formula	space group	case	method	result	experiment
rhombohedral BaTiO3	R3m	H substituting for O, 1 in 21	r²SCAN	unit-cell edge length a 5.656 angstrom; cell length c 6.935 angstrom; average distance from the dopant site to its 2 nearest neighbors 2.183 angstrom; ΔV/V (per-atom volumes) -1.507 %	-
Sr8AuP5	I-4	As substituting for P (site 2 of 2), 1 in 10	r²SCAN	unit-cell edge length a 9.366 angstrom; cell length c 9.270 angstrom; average distance from the dopant site to its 8 nearest neighbors 3.248 angstrom; ΔV/V (per-atom volumes) 0.633 %	-
cadmium(II) telluride (CdTe)	-	$\mathrm{Si_{Te}}$, with 25% silicon	r²SCAN	unit-cell edge length a 6.412 angstrom; average distance from the dopant site to its 4 nearest neighbors 2.593 angstrom; ΔV/V (per-atom volumes) -6.537 %	-
Pd$_{4}$Se	P$\bar{4}$2$_{1}$c	-	r²SCAN	unit-cell edge length a 5.275 angstrom; cell length c 5.701 angstrom; crystallographic density D$_{x}$ 10.56 g/cc; nearest-neighbor distance averaged over all atoms 2.471 angstrom; average distance d$_{avg}$ from Se to the 8 nearest atoms 2.492 angstrom	a = 5.23, c = 5.646 Å, density 10.74 g/cm³ (pycnometry)
WMoC	Pca21	-	r²SCAN	unit-cell edge length a 6.073 angstrom; b-axis length 4.725 angstrom; cell length c 5.214 angstrom; crystallographic density D$_{x}$ 12.95 g/cc; nearest-neighbor distance averaged over all atoms 2.103 angstrom; smallest interatomic separation 2.103 angstrom	-
tetrataenite (NiFe)	-	$\mathrm{Ge_{Ni}}$, with 12.5% germanium	r²SCAN	unit-cell edge length a 2.502 angstrom; cell length c 3.631 angstrom; average distance from the dopant site to its 12 nearest neighbors 2.552 angstrom; ΔV/V (per-atom volumes) 1.830 %	-
TiGeSi$_{2}$O$_{8}$	Pm	$\mathrm{Ga_{Ge}}$, 1-in-4 replacement	r²SCAN	unit-cell edge length a 4.344 angstrom; b-axis length 2.794 angstrom; cell length c 8.786 angstrom; average distance from the dopant site to its 6 nearest neighbors 1.942 angstrom; ΔV/V (per-atom volumes) 0.619 %	-
Y$_{4}$HfN$_{5}$	I4/m	$\mathrm{S_{N}}$ (next to 2 Hf and 4 Y), 1-in-15 replacement	r²SCAN	unit-cell edge length a 7.681 angstrom; cell length c 4.854 angstrom; average distance from the dopant site to its 6 nearest neighbors 2.595 angstrom; ΔV/V (per-atom volumes) 3.115 %	-